HSE12s+SOC predicts that hexagonal YNi₃Cu₂ in P6/mmm (+1.5% (0001) biaxial strain) has a density of states within about 0.2 eV of the Fermi level of 0.415 states/eV per atom, an energy relative to the unstrained cell of 4.295 meV/atom and a mean in-plane stress, positive in tension of 3.266 GPa.

HSE06 predicts that tetragonal Cd₃SnTe₄ in I4̄2m has a calculated smallest direct gap of 2.010 eV.

rev-vdW-DF2 predicts that cubic LaYInAl in F4̄3m has a bulk modulus of 56 GPa.

LDA gives cubic Cs₂KCoH₆ in Fm3̄m (remark: doubtful) a mean electron mass of 1.12 electron masses.

HSE06 predicts that cubic Cu₆AsN in Fm3̄m has a volume of 19 Å³ per atom.

WC+SOC predicts that trigonal MgCu₂S₂ in P3̄m1 has a calculated smallest direct gap of 0.827 eV.

HSE06 predicts that SrSiF6 in R-3 (on the lattice of CaSiF6) has a calculated band gap of 10.0 eV.

TASK predicts that Mg5HgO6 in P-6m2 has a calculated band gap of 0.7 eV.

RPA@r²SCAN predicts that CaCdO2 in R-3m has an energy of formation of -2.3 eV per atom.

PBEsol gives monoclinic CoSi in C2/m (remark: doubtful: it relaxed to a cell whose proportions differ from the given one's by over 8%) a bulk modulus of 198 GPa. Experimentally, CoSi (P213) has a bulk modulus of 207 GPa.

r²SCAN predicts that rhombohedral Ti₂AlC in R3̄m ((112̄0) biaxial strain, ε_∥ = -1.5%, ε_⊥ = 0) has a density of states within about 0.2 eV of the Fermi level of 0.322 states/eV per atom, a mean Fermi velocity of 4.345 10⁵ m/s, an energy relative to the unstrained cell of 7.306 meV/atom and a mean in-plane stress, positive in tension of -5.774 GPa.

PBEsol gives rhombohedral KSnP in R3m (remark: without LO-TO splitting) a top optical phonon of 301 cm⁻¹.

HSE06 predicts that PdFeOTe in P4/nmm (at 4.5 GPa) has a calculated band gap of 0.0 eV.

PBEsol gives hexagonal RbY₂AgS₄ in P6̄m2 a lowest optical phonon at the zone centre (negative if imaginary) of -32.11 cm⁻¹, a mean electronic relative permittivity of 6.156, a long-wavelength refractive index (mean over directions) of 2.481 and a birefringence (extraordinary less ordinary index) of -0.204.

PET-OMat-S (machine-learned potential) predicts that monoclinic CsCu₃S₂ in C2/m (same cell size and shape as TlCu₃S₂) has a lowest optical phonon at the zone centre (negative if imaginary) of 44.95 cm⁻¹.

HSEsol gives cubic HfVW₂ in F4̄3m (same cell size and shape as NbVW₂) a density of states within about 0.2 eV of the Fermi level of 0.921 states/eV per atom and a mean Fermi velocity of 6.133 10⁵ m/s.

rSCAN gives monoclinic Cd₃AlGa₂Sb₃Te₃ in Cm (remark: doubtful: it includes the strain energy of another functional's geometry) an energy of formation of -0.4 eV per atom.

vdW-DF2 predicts that ScBr2I in C2/m has an energy of formation of -1.9 eV per atom.

LDA predicts that θ-Al₂O₃ (+1% (001) biaxial strain) has a volume of 9 Å³ per atom. Experiment gives unstrained Al2O3 (C2/m) a volume of 9.37 Å³/atom (diffraction).

SG4 gives orthorhombic CdZn₄STe₄ in Imm2 a mean electron mass of 0.09 electron masses.

r²SCAN predicts that monoclinic AcLaTl₂Se₂S₂ in P2/m ([010], [100] shear strain component = +1.5%) has a lowest optical phonon at the zone centre (negative if imaginary) of 18.44 cm⁻¹, a mean electronic relative permittivity of 6.371 and a long-wavelength refractive index (mean over directions) of 2.524.

r²SCAN predicts that Ba3NiO4 in R-3c (+1.2% uniaxial strain along [11-20]) has a lowest optical phonon at the zone centre (negative if imaginary) of -413.5 cm⁻¹.

r²SCAN gives orthorhombic Al₅SbAs₄ in Immm a density of 4.803 g/cm³, a mean distance to the nearest neighbour of 2.597 Å, a lattice constant a of 3.725 Å, a lattice constant b of 5.372 Å, a lattice constant c of 19.23 Å and a mean distance from the Al site to its 6 nearest neighbours of 2.685 Å.

PET-OMAD-S (machine-learned potential) gives rhombohedral YC in R3̄m a lowest optical phonon at the zone centre (negative if imaginary) of -636.5 cm⁻¹.